Computed values

Task: estimate the DFT-PBEsol result for O substituting for F in CrNiF6 (R-3) (1 in 24) (remark: doubtful).
Answer: calculated widest gap near the Fermi level 0.207 eV

Q: What does HSE06+D3(BJ) give for Cd substituting for Al (next to 1 Al and 3 Te) in GaAl2Te3 (C2/m) (1 in 12)?
A: The calculated widest gap near the Fermi level is 1.072 eV, the calculated gap between filled and empty levels is 0.207 eV and the largest spin moment on one atom is 0.190 μB.

Task: estimate the M06-HF result for a neutral S vacancy (VS) in HgS (#136) (32 atoms per supercell).
Answer: calculated widest gap near the Fermi level 5.583 eV and calculated gap between filled and empty levels 5.583 eV
Experimentally, undoped HgS (red HgS, P3121) has a band gap of 2.1 eV.

Q: What does DFT-HSE06 give for a neutral Ca interstitial in Ca5P3H (P63/mcm) (36-atom cell) (remark: doubtful: a hybrid seldom loses a moment, so this one has probably kept a false state from its start)?
A: The calculated widest gap near the Fermi level is 0.748 eV, the calculated gap between filled and empty levels is 0.000 eV, the net spin moment of the cell is 0.000 μB and the largest spin moment on one atom is 0.065 μB.

Q: What does HSEsol give for a Cd dopant on a Fe site (CdFe) in ε-FeSi (site fraction 1/32)?
A: The calculated widest gap near the Fermi level is 1.185 eV and the calculated gap between filled and empty levels is 1.185 eV.
Measurements on undoped FeSi (cubic B20, P213) find a band gap of 0.07 eV (single crystal, 10 K, infrared reflectivity with Kramers-Kronig analysis).

Q: What does TASK give for a neutral O vacancy (VO) in GeIO₆Rb (#149) (27 atoms per supercell)?
A: The calculated widest gap near the Fermi level is 3.162 eV and the calculated gap between filled and empty levels is 3.162 eV.

Q: What does DFT-HSE06 give for a N dopant on an O site (NO) (site 3 of 5) in α-MoNiO₄ (doped with 6.25% nitrogen) (remark: doubtful)?
A: The calculated widest gap near the Fermi level is 1.611 eV.
Measurements on undoped MoNiO4 (C2/m) find a band gap of 2.0 eV.

Q: What does DFT-PBEsol give for a vanadium dopant on a Nb site in K₃NbO₉Ta₂ (#65) (site fraction 1/4)?
A: The calculated widest gap near the Fermi level is 1.357 eV and the calculated gap between filled and empty levels is 1.357 eV.

Task: estimate the DD-RSH-CAM result for Cu₂MgS₂Se₂Si (#5).
Answer: calculated widest gap near the Fermi level 3.114 eV and calculated gap between filled and empty levels 3.114 eV

Q: What does DFT-r2SCAN give for a Se dopant on a Te site (SeTe) in CdFr₂Te₂ (#72) (site fraction 1/12)?
A: The calculated widest gap near the Fermi level is 2.075 eV and the calculated gap between filled and empty levels is 2.075 eV.

Task: estimate the DFT-r2SCAN result for a Cd dopant on a Sn site (CdSn) in ilmenite-type O₃SnZn (#148) (doped with 7.14% cadmium).
Answer: calculated widest gap near the Fermi level 1.696 eV and calculated gap between filled and empty levels 0.456 eV
Experimentally, undoped O3SnZn (R-3) has a band gap of 3.7 eV (powder, optical absorption).

Q: What does DFT-r2SCAN give for a neutral In vacancy (VIn) (site 3 of 4) in In₄S₃Se₃ (#8) (30 atoms per supercell) (remark: doubtful)?
A: The calculated widest gap near the Fermi level is 0.549 eV.

Task: estimate the HISS result for a neutral Al vacancy (VAl) in AlInN₄Y₂ (#6) (32 atoms per supercell).
Answer: calculated widest gap near the Fermi level 1.839 eV, calculated gap between filled and empty levels 1.839 eV, net spin moment of the cell 3 μB and largest spin moment on one atom 0.730 μB

Q: What does DD-r2SCANH give for a neutral Y-on-In antisite (site 2 of 2) in CsYIn2Br6 (R3) (30-atom cell)?
A: The calculated widest gap near the Fermi level is 2.137 eV, the calculated gap between filled and empty levels is 1.939 eV, the net spin moment of the cell is 2 μB and the largest spin moment on one atom is 0.562 μB.

Q: What does DFT-HSE06 give for a W dopant on a Mo site (WMo) (site 1 of 2) in CaMoO₄ (#12) (doped with 12.5% tungsten)?
A: The calculated widest gap near the Fermi level is 5.706 eV and the calculated gap between filled and empty levels is 5.706 eV.
Experimentally, undoped CaMoO4 (tetragonal scheelite, I41/a) has a band gap of 3.79 eV (powder, UV-vis diffuse reflectance).

Task: estimate the DFT-r2SCAN result for Sb substituting for Te in Cd3HgTe4 (I-42m) (1 in 16).
Answer: calculated widest gap near the Fermi level 0.621 eV and calculated gap between filled and empty levels 0.000 eV
Measurements on Cd0.75Hg0.25Te (alloy, F-43m) find an optical gap of 1.15 eV (film, electrodeposited as x = 0.72, annealed at 300 C with Hg loss, optical absorption).